Computed values

CdBiS2Br in C2/m was studied in PBEsol, where its V/N equals 24.3 A^3/atom. In experiments on it, the volume is 24.94 Å³/atom (293 K, diffraction).
Within PBE, a Sb-for-Se substitution (Sb_Se) (site 3 of 3) in a sheet of Hf2SnS3Se3 (sublattice concentration 1/9) (remark: doubtful) is found to have a total spin moment m_s of the cell of 0.429 μB and a maximum atom-resolved spin moment of 0.032 μB.
A Mg-for-Li substitution (Mg_Li) in chalcopyrite lithium gallium selenide (sublattice concentration 1/8) was studied in r²SCAN, where its unit-cell parameter a equals 5.878 Å, its lattice constant c equals 11.04 Å, its average distance from the dopant site to its 4 nearest neighbors equals 2.570 Å and its ΔV/V (per-atom volumes) equals 2.198 %.
Within PBE, a P-for-Te substitution (P_Te) in Cd2STe in P-4m2 (sublattice concentration 1/8) is found to have a calculated maximum bandgap in the neighbourhood of the Fermi energy of 0.469 eV and a calculated energy gap between occupied and unoccupied states of 0.000 eV.
alumina in R-3 was studied in PBE+D3(BJ) (remark: doubtful: it includes the strain energy of another functional's geometry), where its E_f equals -3.01 eV/atom. In experiments on Al2O3 (corundum, R-3c), the formation enthalpy is -1675.7 kJ/mol, or -3.4735 eV/atom (single crystal, 298.15 K, combustion calorimetry).
Within r²SCAN, the (11-20) facet of Ga2AlP2As in P3m1 (5.9 Å slab) is found to have a VBM depth below vacuum of 5.63 eV.
Within r2SCAN+D3(BJ), the neutral O vacancy (V_O) in 3R-silver indium oxide (28-atom host supercell) is found to have a calculated maximum bandgap in the neighbourhood of the Fermi energy of 1.279 eV and a calculated energy gap between occupied and unoccupied states of 1.279 eV. Experiment gives undoped AgInO2 (3-layer polytype, R-3m) a band gap of 2.1 eV (powder, diffuse reflectance).
The (110) surface of rock-salt ZrN in Fm-3m (9.8 Å film) was studied in PET-OMat-S (machine-learned potential), where its surface energy σ equals 2.25 J/m².